DFT results

Mg2ZnO3 in P2/m, Li_Zn, 1/8 substitution; PBE+D3(BJ) (remark: doubtful: it includes the strain energy of another functional's geometry); substitutional energy: -0.2 eV
ZnCd7S2Se2Te4 in Pm; GGA-PBE (remark: doubtful: it includes the strain energy of another functional's geometry); ΔE_mix vs. R3m Cd4SSeTe2 and R3m Zn4SSeTe2: -2.379 meV per atom
HgMgZn4S4Se2 in Cm; PW91 (remark: doubtful: it includes the strain energy of another functional's geometry); ΔE_mix vs. Cm HgZn5S4Se2 and Cm HgMg5S4Se2: 4.850 meV per atom
ilmenite-type MnGeO3 in R-3; GGA-PBEsol; largest local magnetic moment (spin contribution): 4.377 μ_B; vs experiment: ordered moment = 4.6 μB (for Mn, 4.2 K, time-of-flight neutron powder diffraction)
Sc3InN4 in P4/mmm, (110) surface plane, 11.4 Å thick; GGA-PBE; electron affinity: 3.0 eV
TaNbW2Se7Te in Cm; PBE+D3(BJ); mass density: 8.698 g/cm3; ⟨dNN⟩: 2.565 Å; lattice constant a: 26.14 Å; cell parameter along the b axis: 3.383 Å; c: 5.857 Å; cell angle beta (conventional cell): 102.9 degrees
SnGeO4 in I41/a; GGA-PBE; lattice constant a: 4.860 Å; c: 11.00 Å
LiLa2TaO6 in P21/c, (010) surface, 11.5 Å film; HSE06@PBE; calculated direct band gap: 5.262 eV
In6Ga2PAs7 in Pm, Si_Ga (next to 3 As and 1 P), 1/4 substitution; MACE-MPA-0 (machine-learned potential); substitutional energy: 1.0 eV
Ga2S3 in Imm2, (100) surface, 12.6 Å film; GGA-PBE; E_vac − E_VBM: 6.0 eV
WSeS in C2/m, sheet, 1 layer; DFT-LDA (remark: doubtful: it includes the strain energy of another functional's geometry); formation energy per atom: -0.8 eV atom⁻¹
MgZn3O4 in Amm2, (010) surface plane, 11.9 Å thick; PET-OMat-S+D3(BJ) (machine-learned potential); specific surface energy: 2.8 J m⁻²
barium hydride chloride, (100)-cut slab, around 9 angstroms thick, outermost barium swapped out for lead; PBE0@PBE; electron affinity: 2.2 eV
FeCoNi2 in Pmm2, (110) surface, 6.1 Å film; GGA-PBE; density of states within about 0.2 eV of the Fermi energy: 1.096 states/eV per atom; degree of spin polarisation around EF: -77.11 %; largest local magnetic moment (spin contribution): 2.870 μ_B
Pb3S2Se in P-3m1, (11-20) surface plane, 8.4 Å thick; GGA-PBE; electron affinity: 3.3 eV
MgZnO2 in P-6m2, Cu_Mg, 1/8 substitution; GGA-PBEsol; calculated maximum bandgap in the neighbourhood of the Fermi energy: 0.438 eV; calculated gap between the highest occupied and lowest unoccupied levels: 0.438 eV; vs experiment: Mg0.5Zn0.5O (alloy): band gap = 4.5 eV (film)